Calculated properties

Crystal  Symmetry  System  Theory  Remark  Result  lab value
Zr(0001) on TiN(001) (rock salt structure)  -  -  r²SCAN+rVV10  this method failed its lab check  contact angle 41 degrees  -
WBa2O3F4  Cc  substitutional S impurity at the F site, 4a site at x = 0.46, y = 0.17, z = 0.19, growth conditions giving the lowest defect formation energy  r²SCAN with HSE06 band edges  -  formation energy with Fermi level in mid gap 1.80 eV  -
ZnSb2O6  P4_2/mnm  -  revTPSS  -  volume 11.5 Å³ per atom  volume = 11.19 Å³/atom (diffraction)
Nb2Sr4O9  P6_3/m  substitutional W impurity at the Nb site  r²SCAN with HSE06 band edges  -  emission width at 300 K (hole capture at charge 0) 0.71 eV  -
ZnIr2Sc3  P4/mmm  193Ir Mössbauer spectrum  DFT (r2SCAN)  -  quadrupole splitting (Ir) -0.30 mm/s; field gradient Vzz (Ir) -1.93 ×10²¹ V/m²; field gradient's asymmetry (Ir) 0.00  -
Co2TiMg  P4/mmm  -  r²SCAN+SOC  -  magnetic anisotropy constant -0.63 MJ/m³; magnetic anisotropy energy -0.11 meV per magnetic atom  -
Ir3Fe  I4/mmm  -  r²SCAN+SOC  -  magnetic anisotropy constant -11.9 MJ/m³  -
K2P3  Fmmm  -  HSE06+SOC  -  undoped Seebeck coefficient with scattering by density of states (600 K) 24 μV/K; undoped Seebeck coefficient with scattering by density of states (900 K) 221 μV/K  -
amorphous Cu61Ni18Ta13Zr8  -  -  DFT (r2SCAN)  a learned potential made the glass; the density missed its lab check  Young's modulus 99.803 GPa; mean coordination by solid-angle shells 12.156; mean bond length by solid-angle shells 2.641 Å  -
CaIrSiN  P4/nmm  -  DFT (r2SCAN)  -  quadrupole coupling size (Ir) 672 MHz; highest NQR line (Ir) 336 MHz  -
Rh2Ni3Cr  C2/m  -  DFT (r2SCAN)  -  resistivity times mean free path along worst axis 20.6 ×10⁻¹⁶ Ω m²; spin polarisation of current 14 %  -
Mg4Y3Ca  P4/mmm  -  DFT (r2SCAN)  -  elastic constant (C12) -1.6 GPa; elastic constant (C66) 13.9 GPa  -
Pd2YBa3O9  P6_3/mmc  -  hybrid DFT (HSE06)  -  sizes of the largest moments within atomic spheres (Pd) 0.18 μB; sizes of the largest moments within atomic spheres (O) 0.14 μB  -
KSe3  C2  holes  HSE06+SOC  -  highest power factor over relaxation time (with a coefficient of at least 100 microvolt per K, 600 K) 12 ×10¹⁰ W/(m K² s)  -
Cu2Cs3I5  Pnma  geometry optimized at the r²SCAN+rVV10 level  G₀W₀@HSE06  -  calculated least direct gap 4.95 eV  band gap = 3.8 eV (single crystal)
Co4Y3Ge4  Immm  -  r²SCAN+SOC  -  magnetic anisotropy constant 0.052 MJ/m³; magnetic anisotropy energy 0.031 meV per magnetic atom  -
AuPt2Zr  I4/mmm  -  DFT (r2SCAN)  -  field gradient Vzz (Pt) 1.94 ×10²¹ V/m²; field gradient's asymmetry (Pt) 0.00  -
TaYbBa2O6  R-3  -  DFT (r2SCAN)  -  electron density of states mass 6.7 m_e; effective density of conduction states at 300 K 4.4e+20 per cm³; distance to the next conduction band of its spin 2.73 eV; distance to the conduction bottom of the other spin 2.61 eV; hole mass 3.8 m_e; hole density of states mass 3.8 m_e  -
TaGaSr2O6  I4/m  substitutional Cr impurity at the Ta site, under the most favorable growth conditions for the defect  r²SCAN with HSE06 band edges  -  formation energy with Fermi level at valence band top (charge +1) -0.30 eV; formation energy with Fermi level at valence band top (charge 0) 1.19 eV  -
Au2PdMg3La3  P-62m  197Au Mössbauer spectrum  DFT (r2SCAN)  -  quadrupole splitting (Au) 3.23 mm/s; field gradient Vzz (Au) 30.4 ×10²¹ V/m²; field gradient's asymmetry (Au) 0.00  -
Rh2VMg  Fm-3m  -  DFT (r2SCAN)  With all its spins parallel, the crystal lies 6.4 meV per spin above this order in r2SCAN, which is far more than in the model. So its spins don't follow the model, and none of these values can be relied on  Curie Weiss temperature 59 K  -
AuPbAg2Br8  P2/m  197Au Mössbauer spectrum  r²SCAN+rVV10  -  quadrupole splitting (Au) -1.68 mm/s; field gradient Vzz (Au) -15.6 ×10²¹ V/m²; field gradient's asymmetry (Au) 0.31  -
Al4GaIrY  P4/mmm  193Ir Mössbauer spectrum  DFT (r2SCAN)  -  quadrupole splitting (Ir) 1.12 mm/s; field gradient Vzz (Ir) 7.25 ×10²¹ V/m²; field gradient's asymmetry (Ir) 0.00  -
Au2F5  C2/c  -  r²SCAN shifted to the HSE06 gap  -  refractive index at 589 nm 1.50  -
NiLiNa2Cl6  P1  -  r²SCAN+U shifted to the HSE06 gap  -  direct absorption at 589 nm 18 per μm  -
C3H12NNaO8P2  P-1  substitutional Cl impurity at the O site, 2i site at (0.36, 0.3, 0.97), in equilibrium with the host's decomposition products  r²SCAN+rVV10 with HSE06 band edges  -  formation energy with Fermi level in mid gap 0.98 eV  -
InAuAg2  I4/mmm  197Au Mössbauer spectrum  DFT (r2SCAN)  -  quadrupole splitting (Au) -1.09 mm/s; field gradient Vzz (Au) -10.3 ×10²¹ V/m²; field gradient's asymmetry (Au) 0.02  -
olivine Mg2GeO4  -  substitutional Cl impurity at the O site, Wyckoff 8d, x = 0.16, y = 0.52, z = 0.27  r²SCAN with HSE06 band edges  -  transition level below conduction band (+1/-1) 0.85 eV  -
PbRb2O3  Cmc2_1  holes  HSE06+SOC  -  Seebeck coefficient at 600 K (doping 1e+18 per cm³) 735 μV/K; Seebeck coefficient at 600 K (doping 1e+19 per cm³) 537 μV/K; Seebeck coefficient at 600 K (doping 1e+20 per cm³) 337 μV/K; Seebeck coefficient at 600 K (doping 1e+21 per cm³) 129 μV/K  -
GaAuSc4O  Cmcm  197Au Mössbauer spectrum  DFT (r2SCAN)  -  quadrupole splitting (Au) 5.21 mm/s; field gradient Vzz (Au) 49.1 ×10²¹ V/m²; field gradient's asymmetry (Au) 0.06  -
AgVSb  P4/nmm  -  r²SCAN+SOC  -  magnetic anisotropy constant -0.018 MJ/m³; magnetic anisotropy energy -0.0068 meV per magnetic atom  -
HgBiCsCl6  P312  -  r²SCAN+rVV10  -  quadrupole coupling size (Bi) 0.625 MHz; highest NQR line (Bi) 0.104 MHz; field gradient Vzz (Hg) -0.63 ×10²¹ V/m²; field gradient's asymmetry (Hg) 0.00; quadrupole coupling size (Hg) 5.92 MHz; highest NQR line (Hg) 2.96 MHz  -